Computed values

Formula & Space group & System & expt. & Theory & Theoretical widest band gap in the vicinity of the Fermi level [eV] & Theoretical energy gap between occupied and unoccupied states [eV] \\
\hline
MgZn2O3 & P3m1 & Ag substituting for Zn (site 4 of 4), 1 in 12 & MgZn2O3 (alloy, P63mc): band gap = 3.99 eV (film, optical transmission) & PBEsol & 1.014 & 0.000 \\
Ga2Al2PAs3 & P1 & neutral arsenic-on-phosphorus antisite defect, 32-atom supercell & - & HSE06@PBE & 1.882 & 1.882 \\
scandium indium aluminum sulfide ScInAl2S6 & R3 & - & - & HSE06 & 2.974 & 2.974 \\
potassium sodium indium phosphide K2NaInP2 & C2/c & substitutional tin on the indium site, 1-in-4 replacement & - & PBEsol+D3 & 0.833 & 0.000 \\